Simulation summary

Compound; Space group; Case; Functional; Estimated position of the lowest-energy 4f–5d absorption of trivalent cerium [eV]
Gd4Lu2Al9SiO23N; C2; site: Gd1; PBEsol ΔSCF, scaled to measurement; 2.28
barium hexathiohypodiphosphate; P21/c, #14; -; r2SCAN+U ΔSCF, scaled to measurement; 3.43
NaLi3CaGd4Mg3Si4O16F8; C2, #5; -; r2SCAN+U ΔSCF, scaled to measurement; 2.70
Rb4Sr2ZrNbO7N; Pc, #7; site: Sr1; PBEsol ΔSCF, scaled to measurement; 2.26
LuAlO3; Ia-3; -; r2SCAN+U ΔSCF, scaled to measurement; 2.71
orthorhombic yttrium orthoaluminate; -; -; r2SCAN+U ΔSCF, scaled to measurement; 4.14
BaY2AlO4N; I4/mcm, #140; -; PBEsol ΔSCF, scaled to measurement; 2.10
Li4Ca3Si2N6; P-1, #2; -; r2SCAN+U ΔSCF, scaled to measurement; 1.61
BaLuGaO4; Pnma, #62; -; r2SCAN+U ΔSCF, scaled to measurement; 2.68
Cs2BaCaH6; Fm-3m; -; PBEsol ΔSCF, scaled to measurement; 2.18
CaGeN2; R-3m, #166; -; r2SCAN+U ΔSCF, scaled to measurement; 1.71
Li4Sr3Si2N6; C2/m; -; r2SCAN+U ΔSCF, scaled to measurement; 2.27